{"formula": "Sc₂Ni₂Si", "sg": "Immm", "case": "(001)-plane biaxial strain: -1.5%", "xc": "PBEsol", "computed band gap [eV]": 0.00}
{"formula": "LaAl₄", "sg": "I4/mmm", "case": "at the lattice parameters of SrAl₄", "xc": "LDA", "computed band gap [eV]": 0.00}
{"formula": "As₂SSe₂", "sg": "R-3m", "case": "-2.25% equibiaxial strain in (0001), other strain components zero", "xc": "v2-sregTM", "computed band gap [eV]": 0.51, "measured": "unstrained As2SSe2 (amorphous): optical gap = 1.94 eV"}
{"formula": "Ag₂ZnPbTe₄", "sg": "I-4", "xc": "LDA", "computed band gap [eV]": 0.00}
{"formula": "RbLi₂Sb", "sg": "R-3m", "xc": "r2SCAN+D3(BJ)", "computed band gap [eV]": 0.93}
{"formula": "RbGeH3", "sg": "P21/m", "xc": "evGW@r2SCAN", "computed band gap [eV]": 5.09}
{"formula": "AgCuAl₄", "sg": "R-3m", "xc": "HSE12", "computed band gap [eV]": 0.00}
{"formula": "ScAlN₂", "sg": "P4/mmm", "case": "at 1.5 GPa", "xc": "sX-LDA", "computed band gap [eV]": 1.57}
{"formula": "Pd₂LiSn", "sg": "Fm-3m", "xc": "PBEsol+DMFT", "computed band gap [eV]": 0.00}
{"formula": "MgGa₃O", "sg": "Pm-3m", "xc": "HSE06", "computed band gap [eV]": 0.00}
{"formula": "β-Y2Si2O7", "sg": "C2/m", "xc": "HSE06", "computed band gap [eV]": 6.61}
{"formula": "RuNi₃Si₈", "sg": "Pm-3m", "case": "+2.4% equibiaxial strain in (001), other strain components zero", "xc": "PBEsol", "computed band gap [eV]": 0.00}
{"formula": "Cd₂MgSeTe₂", "sg": "P3m1", "xc": "HSE06", "computed band gap [eV]": 1.38}
{"formula": "Ra₄SrO₅", "sg": "I4/m", "xc": "DD-r2SCANH", "computed band gap [eV]": 4.35}
{"formula": "Ti₄ZrRh", "sg": "P4/mmm", "xc": "PBEsol+SOC", "computed band gap [eV]": 0.00}
{"formula": "HgNi", "sg": "Pm-3m", "xc": "r2SCAN+SOC", "computed band gap [eV]": 0.00}
{"formula": "SiTeS", "sg": "I212121", "xc": "r2SCANh", "computed band gap [eV]": 2.01}
{"formula": "tricalcium tungstate", "sg": "C2/m", "case": "+3% axial strain in the [100] direction", "xc": "HSE06", "computed band gap [eV]": 4.54, "measured": "unstrained Ca3WO6 (P21/c): band gap = 3.6 eV (powder, diffuse reflectance)"}
{"formula": "InAl2NAs2", "sg": "Cm", "case": "at 4 GPa", "xc": "HSE06", "computed band gap [eV]": 0.00}
{"formula": "BaPtSn3", "sg": "I4mm", "case": "on the lattice of BaPtGe3", "xc": "LAK", "computed band gap [eV]": 0.00}
{"formula": "Ga2AlN2P", "sg": "Imm2", "xc": "HISS+SOC", "computed band gap [eV]": 1.50}
{"formula": "HfIr₂Ga", "sg": "Fmmm", "xc": "PBEsol", "computed band gap [eV]": 0.00}
{"formula": "CaPtGa₆", "sg": "P4/mmm", "xc": "HSE06", "computed band gap [eV]": 0.00}
{"formula": "Ti₂Rh₂Co₃Ni", "sg": "Fmmm", "case": "+2.4% axial strain in the [001] direction", "xc": "HISS", "computed band gap [eV]": 0.00}
{"formula": "RbMg₄P₂As", "sg": "P4/mmm", "xc": "HSE06", "computed band gap [eV]": 1.80}
{"formula": "ZrP₂O₆F₂", "sg": "P-3m1", "case": "+3% equibiaxial strain in (0001), other strain components zero", "xc": "TPSS", "computed band gap [eV]": 4.07}
{"formula": "CoFBr", "sg": "P2₁/m", "xc": "HISS", "computed band gap [eV]": 4.46}
{"formula": "Pb2SeTe", "sg": "R-3m", "xc": "LDA", "computed band gap [eV]": 0.30, "measured": "PbSe0.5Te0.5 (alloy, Fm-3m): band gap = 0.3 eV (300 K, optical gap)"}
{"formula": "InGaSe2", "sg": "P3m1", "case": "at 1.5 GPa", "xc": "r2SCAN+D4", "computed band gap [eV]": 0.89}
{"formula": "ZrTi₃C₄", "sg": "I4/mmm", "xc": "PBEsol", "computed band gap [eV]": 0.00}
{"formula": "AuInSe2", "sg": "C2", "xc": "LDA", "computed band gap [eV]": 0.78}
{"formula": "Pb₃HgSnS₅", "sg": "R3m", "xc": "LDA", "computed band gap [eV]": 0.29}